Computed values

compound & symmetry & case & lab value & method & volume per atom [Å3/atom] \\
\hline
S & P3221 & at 1.5 GPa & S (Fddd) at ambient pressure: volume = 25.76 Å³/atom (298 K, diffraction) & revPBE+D3 & 21.7 \\
LaAlSi & I41md & - & - & PBEsol+D3(BJ) & 21.5 \\
MnCoP & Pnma & - & volume = 11.63 Å³/atom (diffraction) & PET-OMat-S (machine-learned potential) & 11.3 \\
orthorhombic ordered PbS$_{0.25}$Se$_{0.75}$ & Pmm2 & - & - & GFN1-xTB (tight binding) & 25.6 \\
MgCu2 & I4/mmm & -3% uniaxial strain along [100] & unstrained MgCu2 (Fd-3m): volume = 14.42 Å³/atom (diffraction) & WC & 13.6 \\
half-Heusler ScAuSn & F$\bar{4}$3m & - & volume = 22.04 Å³/atom (diffraction) & MACE-MPA-0 (machine-learned potential) & 23.2 \\
CuAl2-type Zr$_2$Ni & - & +3% (001) biaxial strain & unstrained Zr2Ni (I4/mcm): volume = 18.32 Å³/atom (diffraction) & DFT (PBE) & 19.0 \\
orthorhombic AuCuSn$_8$ & C222 & -1% uniaxial deformation along [100] & - & optB88-vdW & 27.1 \\
orthorhombic LiC & Immm & +2.4% (001) biaxial strain & unstrained LiC (Immm): volume = 11.99 Å³/atom (diffraction) & DFT (PBEsol) & 11.9 \\
hexagonal CoRu$_2$Ni & P$\bar{6}$m2 & - & - & PET-OMat-S (machine-learned potential) & 12.4 \\
orthorhombic CrNO$_4$ & Cmcm & - & - & DFT (PBEsol) & 14.4 \\
monoclinic HfZr$_5$N$_6$ & C2/m & +1.5% uniaxial deformation along [001] & - & DFT (PBE) & 12.1 \\
orthorhombic ordered TiCl$_{1.5}$I$_{1.5}$ & Amm2 & -1% uniaxial deformation along [100] & - & PBE+D3(BJ) & 29.3 \\
TaNb3O8 & Pmmm & +1% biaxial strain in the (010) plane & - & SevenNet-0 (machine-learned potential) & 12.4 \\
rhombohedral Pb$_3$Ge$_2$Se$_5$ & R$\bar{3}$m & - & - & DFT-LDA & 24.6 \\
antifluorite Mg$_2$Sn & - & - & volume = 25.80 Å³/atom (diffraction) & r2SCAN meta-GGA & 25.8 \\